Simulation summary

Formula; Symmetry; System; Functional; Result; expt.
MoWO6; P2_1; under uniaxial strain of -1.5% in the [010] direction; PET-MAD-S 1.6 (machine-learned potential); V/N 13.6 Å3/atom; -
CrLaGe3; P6_3/mmc; -1% biaxial strain parallel to (0001); PW91; calculated bandgap energy 0.00 eV; unstrained CrLaGe3 (hexagonal, P63/mmc): band gap 0 eV (metallic, no gap)